First-principles data

Within PET-OMat-S (machine-learned potential), Sn$_3$Sr$_2$BaO$_6$ in C2 (-3.6% (001) biaxial strain) is found to have a volume of 17.9 Å³ per atom.

When SnCu (P63/mmc) is measured, the volume is 19.33 Å³/atom (diffraction). NiAs-type SnCu was studied in DFT-PBEsol, where its volume equals 18.3 Å³ per atom.

Experimentally, ZrO2 (P21/c) has a volume of 11.73 Å³/atom (298 K, diffraction). monoclinic zirconium dioxide in P2$_1$/c was studied in DFT-PBEsol, where its volume equals 11.6 Å³ per atom.

Experiment gives WS2 (P63/mmc) a volume of 17.68 Å³/atom (diffraction). tungstenite (tungsten disulfide) in P6$_3$/mmc was studied in GFN1-xTB (tight binding) (remark: doubtful: it relaxed to a cell whose proportions differ from the given one's by over 8%), where its volume equals 17.1 Å³ per atom.